Calculated properties

L21 Ni2ZrAl | r2SCAN-L | net magnetic moment μ: 0.00 μB/atom
farringtonite (tribasic magnesium phosphate) | PBEsol | lattice parameter along the a axis: 5.095 Å | cell length b: 8.255 Å | c-axis lattice parameter: 8.875 Å | β: 120.90 degrees; vs measured: a = 5.075, b = 8.236, c = 8.831 Å (powder XRD, on the paper's own axes)
YLF (lithium yttrium fluoride) | HSE06+D3 (remark: the highest of several in any direction) | ωLO(q → 0): 598 1/cm
ErPt3 (No. 221) | PBEsol | lattice parameter along the a axis: 4.038 Å; vs measured: a = 4.052 Å (X-ray powder diffraction)
phenakite-type dilithium tetrafluoroberyllate | optB88-vdW | lattice parameter along the a axis: 13.350 Å | c-axis lattice parameter: 8.941 Å; vs measured: a = 13.29, c = 8.91 Å (diffraction)
chromium gallium carbide (No. 194) | BEEF-vdW | spin magnetic moment of Cr: 0.88 Bohr magnetons
calomel (dimercury dichloride) | r2SCAN+rVV10, corrected for spin-orbit coupling | ΔEf: -0.73 eV/atom; vs measured: formation enthalpy -265.2 kJ/mol for Hg2Cl2 (compiled standard thermodynamic table)
L21 Pd2TiIn | PBE0 | spin magnetic moment of Ti: 0.91 Bohr magnetons
manganese germanium phosphide chalcopyrite | HSE06+D3 (remark: D3 may have made this false; in its own antiferromagnetic order) | net magnetic moment μ: 0.00 μB/atom
zincblende gallium monophosphide (No. 216) | HSE06 (remark: without LO-TO splitting) | highest phonon wavenumber at q = 0 (without LO–TO splitting): 362 1/cm; vs measured: highest zone-centre phonon 365 cm⁻¹ (zincblende, quoted experimental phonon frequency)
caesium manganese bromide (No. 194) | LDA | elastic stiffness c33: 49.0 GPa | elastic stiffness c44: 6.5 GPa | elastic stiffness c66: 12.3 GPa; vs measured: C33 39.3 GPa (single crystal, 298 K, ultrasonic phase comparison), C44 2.9 GPa (single crystal, 298 K, ultrasonic phase comparison)
Tl4CdI6 (P4/mnc) | r2SCANh | theoretical minimum direct band gap: 2.98 eV; vs measured: band gap 2.8 eV (direct)
monoclinic MoO2 (P21/c) | r2SCAN | ΔEf: -2.12 eV/atom; vs measured: formation enthalpy -588.9 kJ/mol (298 K)
Cs2AgVS4 (No. 70) | LDA | ΔEf: -1.03 eV/atom
zinc tin antimonide (No. 122), at the r2SCAN+rVV10 geometry | G0W0 from r2SCAN | theoretical band gap: 0.44 eV; vs measured: band gap 0.4 eV
gamma-caesium lead iodide | PBE | volume: 50.3 A^3/atom; vs measured: volume 44.51 Å³/atom (295 K, diffraction)
K3NaSn3Se8 (No. 125) | B3LYP | theoretical band gap: 2.65 eV; vs measured: K3NaSn3Se8 (tetragonal): band gap 2.2 eV
D0a NbNi3 | MS2 | volume: 11.9 A^3/atom; vs measured: volume 12.32 Å³/atom (diffraction)
Fe4O5 (No. 63) | r2SCAN+U, at 300 K with vibrations | volume: 10.2 A^3/atom; vs measured: volume 9.94 Å³/atom (diffraction)
Ni2TiSn (Fm-3m) | LDA | net magnetic moment μ: 0.00 μB/atom
NbS2Cl2 (C2/m) | SCAN | lattice parameter along the a axis: 6.299 Å | cell length b: 11.120 Å | c-axis lattice parameter: 6.849 Å | β: 110.97 degrees; vs measured: a = 6.278, b = 11.091, c = 6.693 Å (crystal structure determination, on the paper's own axes)
indium trihydroxide (No. 148) | PBE | theoretical band gap: 2.78 eV; vs measured: In(OH)3 (Im-3): band gap 5.17 eV
penroseite (nickel diselenide) | PBEsol | lattice parameter along the a axis: 5.828 Å; vs measured: a = 5.96 Å (pyrite)
Y-124 (Y-124) | r2SCAN | ΔEf: -1.90 eV/atom
Ba2YInTe5 (No. 36), at the r2SCAN+rVV10 geometry | B3LYP | theoretical band gap: 1.73 eV; vs measured: band gap 1.36 eV (powder, diffuse reflectance)
Zn2MoO4(SeO3) (P21) | MS2 | lattice parameter along the a axis: 5.130 Å | cell length b: 8.354 Å | c-axis lattice parameter: 7.223 Å | β: 98.56 degrees
titanium tin carbide MAX phase (No. 194) | r2SCAN+D4 | volume: 14.8 A^3/atom
Heusler Co2TiSn | HSE06+D3 | lattice parameter along the a axis: 5.986 Å; vs measured: a = 6.067 Å (diffraction)
Nb2C (Pnma) | rVV10 | volume: 14.4 A^3/atom
YNiAl2 (No. 63) | r2SCAN | lattice parameter along the a axis: 4.028 Å | cell length b: 10.309 Å | c-axis lattice parameter: 6.837 Å
CsDyCdSe3 (No. 63) | MS2 | ΔEf: -1.44 eV/atom
catangasite (calcium tantalum gallium silicate) | BLYP | lattice parameter along the a axis: 8.309 Å | c-axis lattice parameter: 5.054 Å; vs measured: a = 8.112, c = 4.986 Å (diffraction)